| crystal | symmetry | case | theory | remark | result | experiment |
|---|---|---|---|---|---|---|
| tetragonal WRuCu | #107 | -2% biaxial strain in the (110) plane | r²SCAN | - | density of states within about 0.2 eV of the Fermi level 0.918 states/eV per atom; mean Fermi velocity 2.280 10⁵ m/s; energy relative to the unstrained cell 20.77 meV/atom; mean in-plane stress, positive in tension -12.35 GPa | - |
| tetragonal CdAs2 | #98 | -1.6% biaxial strain in the (100) plane | HSE06 | - | lattice constant c 4.627 Å; density 5.766 g/cm³; mean distance to the nearest neighbour 2.521 Å; shortest distance from As to its first shell of neighbours 2.428 Å; longest distance from As to its first shell of neighbours 2.720 Å; strain normal to the (100) plane 2.188 % | unstrained CdAs2 (I4122): a = 7.95, c = 4.67 Å (powder, X-ray diffraction); unstrained CdAs2 (tetragonal, I4122): density 5.64 g/cm³ |
| tetragonal Cd4MnPd5 | #123 | spins alternating (100) planes | HSE06 | - | net magnetic moment 0.00 μB/atom | - |
| rhombohedral Zr2IrRu3 | #166 | - | PET-OMat-S (machine-learned potential) | without LO-TO splitting | highest zone-center phonon frequency 269 cm-1 | - |
| monoclinic TaWHf2C4 | #12 | - | PBEsol | - | elastic Debye temperature 574.7 K | - |
| CO2 | Pnma | at 4 GPa | LDA | - | computed smallest direct gap 6.710 eV | - |
| rhombohedral Al4Si3GeO14 | #166 | on the lattice of Sc4Si3GeO14 | HSE06 | - | onset of strong absorption (10 per μm) 5.841 eV; reflectance at 589 nm 8.617 %; refractive index at 589 nm 1.831; extinction coefficient at 589 nm 0.000; refractive index at 193 nm 2.089; extinction coefficient at 193 nm 0.216 | - |
| tetragonal Sr2CuO2Cl2 | #139 | +3% uniaxial strain along [110], other dimensions held | SCAN+rVV10 | - | density of states within about 0.2 eV of the Fermi level 0.128 states/eV per atom | - |
| trigonal W3Se4Te2 | #156 | at 3 GPa | r²SCAN+D3(BJ) | - | volume 21.5 Å³/atom | - |
| Ba2PrRuO6 | P4/mmm | - | MACE-MPA-0 (machine-learned potential) | without LO-TO splitting | highest zone-center phonon frequency 733 cm-1 | - |
| alpha-quartz SiO2 | P3221 | - | PBEsol | - | volume 12.9 Å³/atom | volume 12.56 Å³/atom (diffraction) |
| trigonal Mo2CrRuN4 | #156 | P3m1 order with 9% unlike pairs | HSE12s | - | computed band gap 0.00 eV | - |
| rhombohedral WRu4NiAl2 | #166 | -2.4% biaxial strain in the (10-10) plane | r²SCAN | - | strain normal to the (10-10) plane 1.993 % | - |
| monoclinic Cu2MnSiSSe3 | #8 | - | LDA | doubtful: it includes the strain energy of another functional's geometry | formation energy -0.28 eV/atom | - |
| tetragonal Ir4Au5 | #139 | - | PET-OMat-S (machine-learned potential) | without LO-TO splitting | highest zone-center phonon frequency 161 cm-1 | - |
| orthorhombic MnB2 | #59 | - | PBEsol | - | net magnetic moment 0.07 μB/atom | MnB2 (P6/mmm): saturation moment per atom 0.19 μB (per Mn atom, corrected for Mn3B4 impurity) |